baghdadite (ZrCa3Si2O9) / PBE0 (remark: of the electrons alone, at long wavelengths) / index of refraction 1.72 / double refraction 0.0267 [experiment: refractive index = 1.67 (baghdadite, at 589 nm, greatest principal value)]
ZnWO4 [P2/c] / PET-OMAD, Reuss's bound at 300 K, on a structure that the potential relaxed and DFT didn't / K0 140 GPa [experiment: bulk modulus = 145 GPa (wolframite, powder, high-pressure x-ray diffraction)]
CaCu5-type Ni5La / r2SCAN0 / net magnetization 0.0 μB per atom
InYBa2Te5 [Cmc21, no. 36] / LAK / average volume per atom 39 Å^3/atom [experiment: volume = 35.49 Å³/atom (153 K, diffraction)]
A15 AlNb3 [Pm-3n, no. 223] / rVV10 / a-axis length 5.225 Å [experiment: a = 5.183 Å]
3R-CrCuO2 / r2SCAN0, Reuss's bound, as under hydrostatic pressure / K0 174 GPa [experiment: bulk modulus = 156 GPa (delafossite, rhombohedral, powder, high-pressure XRD)]
hexagonal close-packed Tc / HSE06 / average volume per atom 14 Å^3/atom [experiment: volume = 14.30 Å³/atom (diffraction)]
B1 LaS / optB88-vdW / C33 203 GPa / C44 22.1 GPa / C66 22.1 GPa
inverse spinel Fe2NiO4 [Imma, no. 74] / rev-vdW-DF2 / spin magnetic moment μS on the nickel atom 1.35 μB / spin magnetic moment μS on the iron atom 3.47 μB [experiment: Fe2NiO4 (Fd-3m): ordered moment = 2.22 μB (for Ni, octahedral site, neutron diffraction), ordered moment = 4.73 μB (for Fe, octahedral site, neutron diffraction)]
rocksalt EuSe / revPBE / C33 98.8 GPa / C44 22.0 GPa / C66 22.0 GPa [experiment: C44 = 22.8 GPa (NaCl type, single crystal)]
AlI3 [P21/c, no. 14] / PET-MAD (a learned potential that was trained on r2SCAN), at its own relaxed structure and not DFT's / E_f -0.8 eV/atom [experiment: formation enthalpy = -74 kcal/mol (298 K)]
wulfenite (MoPbO4), on the r2SCAN structure / AFQMC, under hydrostatic pressure (remark: in a supercell of 12 atoms, carried to the infinite crystal by the RPA) / K0 69 GPa [experiment: bulk modulus = 71 GPa (from elastic constants)]